Computed values

HISS gives In4Sn5 (space group I4/mmm) (remark: doubtful) an average DOS within approximately ±0.4 eV of the Fermi level of 0.397 states/eV per atom.

HSE06 gives a germanium dopant on a bismuth site (Ge_Bi) in Ti6PdBi (space group Pm-3) (substitution level 1/4) an average DOS within approximately ±0.4 eV of the Fermi level of 0.666 states/eV per atom.

HSE06 predicts that Ca2RuIrSn4 (space group Amm2) has an average DOS within approximately ±0.4 eV of the Fermi level of 0.358 states/eV per atom.

r2SCAN+SOC gives a hafnium dopant on a zirconium site (Hf_Zr) in ZrV2Ga4 (space group I4/mmm) (substitution level 1/4) an average DOS within approximately ±0.4 eV of the Fermi level of 0.435 states/eV per atom.

r²SCAN gives Ru substituting for Ir in IrNi2Ge (space group P4/mmm) (1 in 8) an average DOS within approximately ±0.4 eV of the Fermi level of 0.825 states/eV per atom.

OFR2 gives Hf2Sn (space group I4/mcm) an average DOS within approximately ±0.4 eV of the Fermi level of 0.439 states/eV per atom.

LDA predicts that Cu2PdCo4Ni (space group P4/mmm) has an average DOS within approximately ±0.4 eV of the Fermi level of 1.217 states/eV per atom, a spin polarisation near the Fermi level of -64.66 % and a max. atomic spin moment ms of 1.634 μB.

r²SCAN gives a titanium dopant on a zirconium site (Ti_Zr) in Zr2CoZn (space group P4/mmm) (substitution level 1/16) an average DOS within approximately ±0.4 eV of the Fermi level of 0.649 states/eV per atom, a total spin magnetic moment of the cell of 0.000 μB and a max. atomic spin moment ms of 1.587 μB.

LAK gives a platinum dopant on an iridium site (Pt_Ir) in W2Ru5Ir (space group I4/mmm) (substitution level 1/4) an average DOS within approximately ±0.4 eV of the Fermi level of 0.723 states/eV per atom.

SCAN+rVV10 predicts that a neutral Al-on-Ti antisite (next to 3 Al, 3 Ni, 5 Ru and 3 Ti) in Ti2Ru2NiAl (space group P3m1) (36-atom cell) has an average DOS within approximately ±0.4 eV of the Fermi level of 0.642 states/eV per atom.

r²SCAN predicts that a boron dopant on a nitrogen site (B_N) (5-fold site) in Ta4N5 (space group I4/m) (substitution level 1/20) has an average DOS within approximately ±0.4 eV of the Fermi level of 0.172 states/eV per atom.

MGGAC predicts that a neutral missing strontium atom (v_Sr) (next to 4 Ga and 12 Zn) in Sr3Zn8Ga3 (space group P-1) (supercell size: 28 atoms) has an average DOS within approximately ±0.4 eV of the Fermi level of 0.340 states/eV per atom.

SCAN+rVV10 predicts that V2MoSi (space group Ama2) has an average DOS within approximately ±0.4 eV of the Fermi level of 0.771 states/eV per atom.

MS0 gives Heusler TiCo2Al (space group Fm-3m) an average DOS within approximately ±0.4 eV of the Fermi level of 0.332 states/eV per atom, a spin polarisation near the Fermi level of 84.28 % and a max. atomic spin moment ms of 0.844 μB. Experimentally, TiCo2Al (Fm-3m) has an ordered moment of 0.35 μB (for Co).

HSE06 predicts that a gold dopant on a palladium site (Au_Pd) (site 2 of 2) in NaPd3Ge2 (space group Imma) (substitution level 1/18) has an average DOS within approximately ±0.4 eV of the Fermi level of 0.173 states/eV per atom.

r2SCAN+SOC predicts that a niobium dopant on a molybdenum site (Nb_Mo) (next to 4 Mo, 2 Ta and 2 W) in Ta2W3Mo3 (space group Pmm2) (substitution level 1/12) has an average DOS within approximately ±0.4 eV of the Fermi level of 0.452 states/eV per atom.

AM05 gives RhPtAg (space group P4/nmm) an average DOS within approximately ±0.4 eV of the Fermi level of 0.980 states/eV per atom.

r²SCAN predicts that an arsenic dopant on a phosphorus site (As_P) in Y2Pd6P3 (space group P31m) (substitution level 1/9) has an average DOS within approximately ±0.4 eV of the Fermi level of 0.413 states/eV per atom.

LDA gives Y4CoGa3 (space group Pmm2) an average DOS within approximately ±0.4 eV of the Fermi level of 0.991 states/eV per atom.

PBEsol gives a neutral Au-on-Pd antisite in Pd6AuIn8 (space group R-3) (30-atom cell) an average DOS within approximately ±0.4 eV of the Fermi level of 0.331 states/eV per atom.

r2SCAN+SOC predicts that a neutral gold antisite on the hafnium site (Au_Hf) in Hf2Au8Zn (space group C2/m) (supercell size: 33 atoms) has an average DOS within approximately ±0.4 eV of the Fermi level of 0.299 states/eV per atom.

AM05 predicts that Pt4NiCo5 (space group Cmmm) has an average DOS within approximately ±0.4 eV of the Fermi level of 1.231 states/eV per atom, a spin polarisation near the Fermi level of -60.30 % and a max. atomic spin moment ms of 1.815 μB.

MN15-L gives a neutral missing aluminum atom (v_Al) (site 2 of 3) in Y2Pd3AgAl4 (space group P-4m2) (supercell size: 30 atoms) an average DOS within approximately ±0.4 eV of the Fermi level of 0.589 states/eV per atom.

r²SCAN gives a neutral missing ruthenium atom (v_Ru) in BaRuIrGe2 (space group I-4m2) (supercell size: 25 atoms) an average DOS within approximately ±0.4 eV of the Fermi level of 0.414 states/eV per atom.